Calculated properties

We ran PBE+D3(BJ) on a 2D form of BiSbTe3 [R-3m, no. 166] (1 layer) and found that its hole effective mass (harmonic mean over directions) is 0.358 m0.

When β-MoO3 [P21/c] is calculated with GGA-PBEsol (remark: doubtful), the average nearest-neighbor distance is 1.758 Å.

When the (110) surface plane of WGeSi [I4mm, no. 107] (18.4 Å film) is calculated with GGA-PBEsol, the average nearest-neighbor distance is 2.578 Å, the film thickness measured between the outermost atomic centers is 16.47 Å and the shortest interatomic distance is 2.481 Å.

When V substituting for Mo in TiMoN2 [P63/mmc] (1 in 8) is calculated with GGA-PBE, the substitution energy E_sub is -0.9 eV.

When La substituting for Sr (10-fold site) in Sr4As2O [I4/mmm] (1 in 20) is calculated with MACE-MPA-0 (machine-learned potential), the substitution energy E_sub is 0.1 eV.

We ran WC on Hf3MoN2 [Amm2, no. 38] and found that its calculated band gap Eg is 0.0 eV.

When cubic perovskite BaMoO3 is calculated with r²SCAN, the unit-cell parameter a is 4.042 Å. Experimentally, it has a = 4.04 Å (cubic perovskite).

When a 2D form of NbWN2Cl2 [Cm, no. 8] (2 layers) is calculated with LDA, the cleavage energy Ecl is 0.4 J/m².

We ran LDA on the (10-10) surface plane of Sc2AlN3 [P-3m1, no. 164] (10.8 Å film) and found that its ionization potential (IP) is 4.3 eV.

When Sb4Se3Te3 [Pmn21] is calculated with PET-MAD-S 1.6+D3(BJ) (machine-learned potential), the V/N is 31 Å³/atom.

We ran PET-OMat-S (machine-learned potential) on the (10-10) surface plane of wurtzite zinc selenide (10.5 Å film) and found that its surface formation energy is 0.3 J/m². Experiment gives ZnSe (F-43m) a surface energy of 0.6 J/m² ((110) face, fracture energy, fracture experiments).

When MgZn4Te5 [R3m] is calculated with r²SCAN, the conduction-band effective mass is 0.12 m0.

We ran GGA-PBEsol on the (11-20) surface plane of wurtzite magnesium oxide (8.3 Å film) and found that its average nearest-neighbor distance is 1.934 Å, its film thickness measured between the outermost atomic centers is 6.564 Å and its shortest interatomic distance is 1.903 Å.

We ran PBE+D3(BJ) on Al4AsP3 [P-43m] and found that its calculated Vickers hardness (empirical relation) is 7.054 GPa, its speed of sound (longitudinal, polycrystalline) is 7.304 km/s, its polycrystalline transverse sound velocity is 4.129 km/s and its Debye temperature from elastic constants is 496.4 K.

When a sheet of Bi2Te3 [R-3m] (1 layer) is calculated with PBEsol+D3, the ionization potential (IP) is 5.4 eV. Experimentally, Bi2Te3 (R-3m) has an ionisation energy of 5.3 eV (photoemission threshold).

When the (001) surface plane of TiGe2O6 [C2, no. 5] (17.3 Å film) is calculated with PBEsol+U (remark: doubtful: it includes the strain energy of another functional's geometry), the surface formation energy is 0.6 J/m².

When the (10-10) surface plane of hexagonal cesium cadmium bromide (19.8 Å film) is calculated with r²SCAN, the ionization potential (IP) is 6.1 eV.

When Bi substituting for Ti in BaSrTiZrO6 [F-43m] (1 in 4) is calculated with revPBE (remark: doubtful), the net spin magnetic moment per cell is 0.407 μB and the largest on-site spin moment is 0.055 μB.

We ran optB86b-vdW on chalcopyrite copper indium telluride (remark: doubtful: the gap is so narrow that the bands may be crossed or inverted) and found that its calculated minimum direct band gap is 0.071 eV. In experiments on it, the band gap is 0.95 eV.

We ran MACE-MPA-0 (machine-learned potential) on a substitutional aluminum impurity at the indium site (AlIn) (4-fold site) in tetragonal indium monotelluride (1 in 16) and found that its substitution energy E_sub is -0.3 eV.

We ran PBE+D3(BJ) on TaNbS3Se [P3m1] (remark: doubtful) and found that its D(E) averaged from about 0.4 eV below to about 0.4 eV above EF is 0.653 states/eV per atom.

When the (100) surface plane of ordered Mg0.8Zn0.2O [C2/m, no. 12] (12.9 Å film) is calculated with MACE-MPA-0 (machine-learned potential), the surface formation energy is 2.6 J/m².

When the (10-10) surface plane of AlVC2 [P63mc, no. 186] (14.3 Å film) is calculated with LDA (remark: doubtful: it includes the strain energy of another functional's geometry), the surface formation energy is 2.2 J/m².

We ran GGA-PBE on a 2D form of TaMoSe4 [Cm, no. 8] (1 layer) (remark: doubtful: it includes the strain energy of another functional's geometry) and found that its formation energy is -0.7 eV per atom.

When the (100) surface plane of Pb4SnSe5 [I4/mmm, no. 139] (8.8 Å film) is calculated with GGA-PBEsol, the EA is 3.8 eV.

When ilmenite NiTiO3 [R-3] is calculated with r²SCAN (remark: not the ground state), the largest on-site spin moment is 1.611 μB. Experimentally, it has an ordered moment of 2.25 μB (ilmenite, for Ni).

We ran r²SCAN on InAlPAs [R3m, no. 160] and found that its calculated band gap Eg is 1.3 eV.

When the (11-20) surface plane of Al2Ni [P-3m1, no. 164] (7.0 Å film) is calculated with GGA-PBEsol (remark: doubtful: the k-mesh, or the interpolation on it, may be too coarse), the D(E) averaged from about 0.2 eV below to about 0.2 eV above EF is 0.541 states/eV per atom.

When a neutral copper-on-lithium antisite defect (CuLi) in LiCu2P2 [I4/mmm, no. 139] (25-atom cell) is calculated with GGA-PBE, the D(E) averaged from about 0.4 eV below to about 0.4 eV above EF is 0.198 states/eV per atom.

When a substitutional nitrogen impurity at the oxygen site (NO) (site 3 of 3) in beta-gallium oxide (8.33% N) is calculated with GGA-PBEsol, the net spin magnetic moment per cell is 1 μB and the largest on-site spin moment is 0.559 μB.

We ran GGA-PBEsol on the (11-20) surface plane of ordered Sc0.5In0.5N [P3m1, no. 156] (7.1 Å film) and found that its ionization potential (IP) is 4.6 eV.

We ran HSE06@PBE on the (100) surface plane of rutile-type zirconia (12.3 Å film) and found that its ionization potential (IP) is 8.7 eV.